| Crystal | Space group | System | Functional | Remark | Result | measured |
|---|---|---|---|---|---|---|
| Ti<sub>6</sub>Ga<sub>2</sub>C<sub>5</sub> | P-3m1 | - | r²SCAN | - | V/N 12 Å³ per atom | - |
| La2AuO2 | I4/mmm | - | r²SCAN+rVV10 | - | V/N 21 Å³ per atom | - |
| Cu<sub>2</sub>MgGeTe<sub>4</sub> | I-4 | - | r²SCAN+rVV10 | - | formation enthalpy -0.3 eV atom⁻¹ | - |
| Mg<sub>2</sub>Ir<sub>5</sub>GeB<sub>2</sub> | P4/mbm | - | r²SCAN | - | magnetization M 0.0 μB/atom | - |
| CdP<sub>2</sub>H<sub>6</sub>I<sub>2</sub> | Imma | - | r²SCAN+rVV10 | - | density 3.34 g/cm^3; formation energy with respect to competing phases -19 meV/atom; cohesive energy E<sub>c</sub> 2.54 eV atom⁻¹ | - |
| TiC on 2.5 nm HfO2 and 0.7 nm SiO2, oxygen plane with 2 N, contact plane with 4 Ga | - | - | drift-diffusion with the PBEsol/HSE06 barrier | - | threshold voltage 0.372 V | - |
| matlockite-type BaIF | P4/nmm | - | rev-vdW-DF2 | - | computed minimum direct band gap 3.87 eV | - |
| HO-Si(NH)(O)-CH<sub>2</sub>-Si-H dimer structure (ε = +2%) | - | - | GGA-PBE | - | energy cost of strain and steric crowding 0.58 eV per dimer; ionization energy (IE) 3.89 eV | - |
| Cs<sub>2</sub>PdPt<sub>2</sub>S<sub>4</sub> | Fmmm | - | r²SCAN+rVV10 | - | formation enthalpy -0.9 eV atom⁻¹ | - |
| as-grown Ge:Al (Al concentration 10^20.07 cm⁻³, growth at 850 °C) | - | - | VASP (PBEsol) | - | log10 of the hole concentration in cm⁻³ 20.07; common logarithm of the solubility per cubic centimeter 20.77; dopant chemical potential relative to saturation -0.488 eV | - |
| perovskite KMgF3 | Pm-3m | - | r²SCAN+rVV10 | - | E<sub>ST</sub> (hole) 1.29 eV; separation between the STH level and the top of the valence band 4.01 eV | - |
| BaBr<sub>2</sub>·H<sub>2</sub>O | P2<sub>1</sub>/m | - | r²SCAN | - | density 4.10 g/cm^3; formation energy with respect to competing phases -7 meV/atom; cohesive energy E<sub>c</sub> 3.85 eV atom⁻¹ | BaBr2(H2O) (Pnma): density = 4.18 g/cm³ |
| Ca4AsCl5 | Cmmm | - | r²SCAN+rVV10 | - | formation enthalpy -2.5 eV atom⁻¹ | - |
| CsBaPt4 | F-43m | - | r²SCAN+rVV10 | - | density 13.78 g/cm^3; formation energy with respect to competing phases 55 meV/atom; cohesive energy E<sub>c</sub> 5.06 eV atom⁻¹; electronic DOS g(E<sub>F</sub>) 0.30 per eV per atom | - |
| AlN containing 10^16 Mg atoms/cm³, grown at 960 °C and anion richness 1 (0 = anion-poor, 1 = anion-rich) | - | - | Our DFT code (r²SCAN) | - | E<sub>F</sub> (T = 300 K) 0.282 eV; common logarithm of the solubility per cubic centimeter 17.91; dopant chemical potential relative to saturation -0.922 eV | - |
| K<sub>2</sub>Cu<sub>9</sub>S<sub>7</sub> | Imm2 | element: Cu, temperature: 600, vacancies: 0 | PET-MAD, by classical dynamics | - | universal-potential MD activation energy Q for copper diffusion in the ideal crystal 0.30 eV | - |
| AcRhSb | Pnma | (101) surface | r²SCAN | - | E<sub>vac</sub> − E<sub>F</sub> 2.5 eV | - |
| structure with chemical formula CF<sub>2</sub>I(CN) | - | - | r²SCAN-D4 | - | U<sub>latt</sub> 47.5 kJ mol⁻¹; volume per mole of formula units 72.2 cm³/mol | - |
| MoS<sub>2</sub> containing 10^20.55 Nb atoms/cm³, grown at 1100 °C and anion richness 0.7 (0 = anion-poor, 1 = anion-rich) | - | - | Our DFT code (r²SCAN) | an upper limit | base-10 logarithm of the compensating charge per cubic centimeter 12 | - |
| Nd2ZrC2Se | P63/mmc | (10-10) surface | r²SCAN | - | E<sub>vac</sub> − E<sub>F</sub> 2.8 eV | - |
| Mg2ScAlO5 | P63/mmc | - | DD-r²SCANH | - | difference between the lowest direct and fundamental band gaps (E<sub>dir</sub> − E<sub>g</sub>) in DD-r2SCANH 0.00 eV | - |
| Ni3ZnC | Pm-3m | - | r²SCAN+rVV10 | - | V/N 10 Å³ per atom | - |
| fluorite-type SrCl<sub>2</sub> | - | - | r²SCAN | - | V/N 29 Å³ per atom | volume = 28.30 Å³/atom (diffraction) |
| CsCl-type TiBe | - | - | r²SCAN+rVV10 | - | formation enthalpy -0.2 eV atom⁻¹ | - |